Computed values

MnP-type SnPd was studied in r2SCAN, where its volume equals 19.5 Å3/atom. When it is measured, the volume is 18.74 Å³/atom (diffraction).

AgTlGeF6 in F-43m was studied in PBEsol, where its G_VRH equals 7.64 GPa, its Young's modulus E in the Hill approximation equals 21.74 GPa, its single-crystal elastic constant C11 equals 69.27 GPa, its single-crystal elastic constant C12 equals 35.60 GPa and its single-crystal elastic constant C44 equals 4.21 GPa.

Within PBEsol, trigonal Zn3Cd3SSe5 in P3m1, No. 156 is found to have a θ_D from the mean sound velocity of 219.0 K.

antiperovskite Ba3SnO in Pm-3m was studied in LDA, where its formation energy per atom equals -1.58 eV atom⁻¹.

Within PET-OMAD-S (machine-learned potential), Y2Pd3ZnSi4 in P-4m2 (+2% biaxial strain in the (001) plane) is found to have a volume of 17.0 Å3/atom.

Within r2SCAN+rVV10, trigonal MoHfSnS6 in P3m1, No. 156 (pressure: 4 GPa) is found to have a density of electronic states g(E) within roughly 0.2 eV on either side of the Fermi level of 0.182 states/eV per atom.

Within LDA, tetragonal Cu2PtMn in P4/mmm, No. 123 is found to have a density of electronic states g(E) within roughly 0.2 eV on either side of the Fermi level of 0.467 states/eV per atom, an average electron speed at the Fermi level of 4.436 10⁵ m/s, a spin polarisation in the vicinity of the Fermi level of -33.59 %, a G_VRH of 80.19 GPa, a Young's modulus E in the Hill approximation of 212.1 GPa and a single-crystal elastic constant C11 of 270.0 GPa.

Within HLE17, orthorhombic ZnHgMgTe3 in Imm2, No. 44 is found to have a hole effective mass (harmonic mean over directions) of 0.312 m_e.

trigonal Sn4Cu3Au in P-3m1, No. 164 (+0.5% uniaxial deformation along [11-20]) was studied in PET-MAD-S 1.6 (machine-learned potential), where its volume equals 19.7 Å3/atom.

monoclinic Sn5TeSe4 in C2/m, No. 12 (pressure: 3 GPa) was studied in r2SCAN, where its volume equals 26.8 Å3/atom.

NiZrGeAs in P4/nmm was studied in PBEsol+DMFT, where its largest paramagnetic-state d-shell local moment at long times equals 0.145 Bohr magnetons, its highest instantaneous on-site magnetic moment of the d electrons equals 0.982 Bohr magnetons and its m*/m_band equals 1.263.

Sc2IrCo in P4/mmm was studied in PBEsol+SOC, where its net spin moment equals 0.06 μB/atom.

orthorhombic InAl4P2Sb3 in Imm2, No. 44 (+1.5% uniaxial deformation along [001]) was studied in r2SCAN, where its hole effective mass (harmonic mean over directions) equals 0.234 m_e, its energy relative to the unstrained structure equals 1.232 meV per atom and its σ_uniaxial (tensile > 0) equals 1.009 GPa.

Within rVV10, triclinic SnTa2S6 in P-1, No. 2 is found to have a ρ_calc of 5.311 g/cc, a mean distance to the closest neighbouring atom of 2.426 angstrom, a unit-cell edge length a of 7.235 angstrom, a lattice parameter b of 7.507 angstrom and a length of lattice vector c of 8.091 angstrom.

tetragonal SnGd2LaO in P4/mmm, No. 123 was studied in r2SCAN (remark: not the ground state), where its volume equals 23.9 Å3/atom.

Within BEEF-vdW, FeCu2 in P21/m (on the lattice of FeIr2) is found to have a net spin moment of 0.00 μB/atom.

Within optB88-vdW, hexagonal TaCr2TiC2 in P6_3/mmc, No. 194 is found to have a theoretical band gap E_g of 0.00 eV.

orthorhombic Y4Sb3Bi in Cmmm, No. 65 was studied in PET-OMat-S (machine-learned potential), where its lowest Γ-point phonon frequency excluding acoustic modes (imaginary reported as negative) equals 57.75 cm^-1.

Nb3Ta5 in P4/mmm (on the lattice of V3Ta5) was studied in BLYP, where its theoretical band gap E_g equals 0.00 eV.

tetragonal SrSnO3 in I4/mcm (-1.5% biaxial strain in the (001) plane) was studied in rigid-ion Morse (force field), where its energy relative to the unstrained structure equals 5.276 meV per atom and its avg. in-plane stress (+ = tension) equals -4.258 GPa.

monoclinic NbCdZnN3 in Cm, No. 8 was studied in r2SCAN, where its ρ_calc equals 6.189 g/cc, its mean distance to the closest neighbouring atom equals 1.996 angstrom, its unit-cell edge length a equals 5.926 angstrom, its lattice parameter b equals 10.14 angstrom, its length of lattice vector c equals 11.17 angstrom and its ∠(a, c) of the conventional cell equals 90.38 deg.

cubic AgPdAu2 in Fm-3m, No. 225 was studied in r2SCAN-L, where its theoretical band gap E_g equals 0.00 eV.

Within r2SCAN, tetragonal Nb5Te4 in I4/m, No. 87 (+2% uniaxial deformation along [001]) is found to have a density of electronic states g(E) within roughly 0.2 eV on either side of the Fermi level of 0.611 states/eV per atom and a σ_uniaxial (tensile > 0) of 0.974 GPa.

monoclinic SnHfGe2O8 in C2/m, No. 12 was studied in MACE-MPA-0 (machine-learned potential), where its bulk modulus B_0 equals 194 GPa.

Within LDA, hexagonal InNi3 (pressure: 8 GPa) is found to have a theoretical band gap E_g of 0.00 eV. As measured, InNi3 (P63/mmc) at ambient pressure has a band gap of 0 eV (a metal, no gap).

tetragonal BiCu2Mg2Sb in P-4m2, No. 115 was studied in PBEsol, where its formation energy per atom equals -0.21 eV atom⁻¹.

rhombohedral KGeP in R3m, No. 160 was studied in HSE06, where its theoretical band gap E_g equals 1.38 eV.

CaZnSSe in R3m was studied in PET-MAD-S 1.6 (machine-learned potential), where its volume equals 26.9 Å3/atom.

Within r2SCAN, Mn3Fe2Co2 in Fmmm (at 1.5 GPa) is found to have a net spin moment of 2.87 μB/atom.

Within vdW-DF3-opt1, tetragonal LaNaK2F6 in I4/m, No. 87 is found to have a theoretical band gap E_g of 6.05 eV.

cubic SnMn3 in Fm-3m, No. 225 (-4.5% uniaxial deformation along [001]) was studied in r2SCAN+rVV10 (remark: not the ground state; doubtful), where its volume equals 16.0 Å3/atom. Measurements on unstrained SnMn3 (P63/mmc) find a volume of 15.77 Å³/atom (diffraction).

Within HSE06, Mg2Co2Sn in P4/mbm (remark: doubtful: it relaxed to a cell whose proportions differ from the given one's by over 8%) is found to have a volume of 18.2 Å3/atom.